First-principles data

PET-OMAD-S (machine-learned potential) run on NbWO5 (space group I4mm) finished: V/N = 18.3 Å^3/atom
GGA-PBEsol run on Al₃AsInSb₃ (space group Cm, No. 8) finished: V/N = 28.8 Å^3/atom
PET-MAD-S 1.6 (machine-learned potential) run on Zr5CuPb3 (space group P63/mcm), +1% biaxial strain in the (10-10) plane finished: V/N = 22.2 Å^3/atom
PET-MAD-S 1.6 (machine-learned potential) run on AlIn₂PSb₂ (space group C2/m, No. 12) finished: V/N = 25.9 Å^3/atom
GGA-PBE run on AgAu₂CuSn₂ (space group Immm, No. 71) finished: V/N = 19.9 Å^3/atom
r²SCAN run on ClCu₃S₃Te (space group R3m, No. 160) finished: V/N = 20.0 Å^3/atom; vs measured: volume = 20.34 Å³/atom (293 K, diffraction)
GGA-PBEsol run on Al₂CoNi (space group P4/mmm, No. 123), +1.2% biaxial strain in the (100) plane finished: V/N = 11.6 Å^3/atom
rev-vdW-DF2 run on Bi2O3 (space group Fd-3m) finished: V/N = 17.8 Å^3/atom; vs measured: Bi2O3 (P-421c): volume = 16.91 Å³/atom (diffraction)
DFT-LDA run on Fe2SSe (space group P-6m2), at 4 GPa finished: V/N = 12.1 Å^3/atom
GGA-PBE run on hexagonal close-packed rhenium, +1.6% uniaxial strain along [1-100] finished: V/N = 15.0 Å^3/atom; vs measured: unstrained Re (P63/mmc): volume = 14.71 Å³/atom (diffraction)
GGA-PBEsol run on O₅SbTa (space group Cmcm, No. 63) finished: V/N = 13.7 Å^3/atom
GGA-PBE run on Nb₅Ni₆V₂ (space group R3̄m, No. 166) finished: V/N = 14.0 Å^3/atom
GGA-PBEsol run on MnSnW (space group P6₃/mmc, No. 194) finished: V/N = 16.4 Å^3/atom
PET-OMat-S (machine-learned potential) run on FeHSe₂ (space group Cmcm, No. 63) finished: V/N = 16.7 Å^3/atom
DFT-LDA run on Sn3Ge3Si2 (space group P3m1) finished: V/N = 25.1 Å^3/atom
GGA-PBE run on rhombohedral antimony, -2% biaxial strain in the (0001) plane finished: V/N = 31.4 Å^3/atom; vs measured: unstrained Sb (R-3m): volume = 29.99 Å³/atom (78 K, diffraction)